According to r²SCAN, Ir$_3$MgCa$_2$ (#194) has a volume per atom of 18 Å³/atom.
According to r2SCAN+D4, C2N3Br3 (P21) has a volume per atom of 21 Å³/atom.
According to r2SCAN+D4, CuAgCl$_4$ (#2) has a volume per atom of 22 Å³/atom.
According to r2SCAN+rVV10, PbSr$_2$S$_3$ (#164) has a volume per atom of 27 Å³/atom.
According to r2SCAN+D4, C$_5$H$_2$NBrCl$_4$ (#1) (spin-unpolarized) has a volume per atom of 18 Å³/atom.
According to GGA-PBE, Fe$_3$ZrB$_2$ (#191) has a volume per atom of 11 Å³/atom.
At the GGA-PBE level, Bi$_2$O$_3$ (#155) shows a volume per atom of 18 Å³/atom. In experiments on Bi2O3 (P-421c), the volume is 16.91 Å³/atom (diffraction).
At the r2SCAN+U level, MnZnO$_2$ (#156) shows a volume per atom of 13 Å³/atom.
According to r²SCAN, Sn$_7$Ni$_2$La$_3$ (#65) has a volume per atom of 25 Å³/atom.
At the r2SCAN+rVV10 level, RbScF4 (P21/m) shows a volume per atom of 17 Å³/atom.
According to HSEsol, Pt$_3$Rb$_2$Se$_4$ (#166) has a volume per atom of 29 Å³/atom.
According to r2SCAN+rVV10, InLaSr$_2$Se$_4$ (#65) has a volume per atom of 31 Å³/atom.